Computed values

PET-OMat-S (machine-learned potential) run on LuLaFe4 (F-43m) (remark: without LO-TO splitting) finished: highest phonon wavenumber at q = 0 (without LO–TO splitting) = 211 cm⁻¹
DFT-PBEsol run on ThCr2Si2-type LaCo2P2 finished: cell parameter a = 3.731 angstrom, cell parameter along the c axis = 11.12 angstrom, ρ_calc = 6.841 g/cm^3, mean NN distance = 2.377 angstrom [observed: a = 3.815, c = 11.04 Å]
DFT-PBEsol run on copper germanide (P-6m2), (0001)-plane biaxial strain: +1.5%, cell clamped out of plane (remark: doubtful) finished: ΔE vs. the undeformed cell = 4.879 meV atom⁻¹
HSE06@PBE run on SiO2 (Imma), +1.6% biaxial strain in the (100) plane finished: theoretical bandgap = 7.1 eV [observed: unstrained SiO2 (phase not stated): band gap 9.0 eV (indirect)]
DFT-PBEsol run on In2Al2AsSb3 (Pmm2), (100)-plane biaxial strain: +0.8% finished: ΔE vs. the undeformed cell = 1.178 meV atom⁻¹, mean in-plane normal stress in the tension-positive convention = 0.791 GPa
Stillinger-Weber (force field) run on HgS (P63mc), -1.5% biaxial strain in the (10-10) plane finished: volume per atom = 25 Å³/atom [observed: unstrained HgS (F-43m): volume 25.05 Å³/atom (diffraction)]
GW (G₀W₀@PBE) run on HfZrNi2Sn2 (R3m), +2% uniaxial deformation along [0001] finished: theoretical bandgap = 0.8 eV
EAM (force field) run on Fe2PtPd2Ni3 (Pmm2) finished: GH = 51.72 GPa, Young's modulus E in the Hill approximation = 140.6 GPa
DFT-PBEsol run on PdRu (P4/mmm), on the lattice of NiRu finished: Debye temperature from elastic constants = 574.1 K
DFT-PBEsol run on half-Heusler TiCoAs (remark: without LO-TO splitting) finished: highest phonon wavenumber at q = 0 (without LO–TO splitting) = 294 cm⁻¹
PBE+D3(BJ) run on WPBr (P-6m2), on the lattice of WPCl finished: density of states N(E) averaged over approximately EF ± 0.2 eV = 0.748 states/eV per atom
DFT (LDA) run on M'-YTaO4 (P2/c), started as P2/c (remark: doubtful: it includes the strain energy of another functional's geometry) finished: ΔEf = -3.7 eV atom⁻¹ [observed: formation enthalpy -2067 kJ/mol, or -3.571 eV/atom (M' monoclinic, powder, 298 K, oxide melt solution calorimetry with literature oxide enthalpies)]
DFT-r2SCAN run on W2VGe2Si4 (C2/m) finished: density of states N(E) averaged over approximately EF ± 0.2 eV = 0.300 states/eV per atom
DFT (LDA) run on Cu6CSe (P-6m2) finished: density of states N(E) averaged over approximately EF ± 0.2 eV = 0.209 states/eV per atom
DFT-r2SCAN run on SnSi2Ge3 (I-4m2) finished: lowest q = 0 optical phonon frequency ν_opt (minus sign if imaginary) = 68.53 cm⁻¹
DFT-PBE run on 2H-calcium digermanide finished: theoretical bandgap = 0.0 eV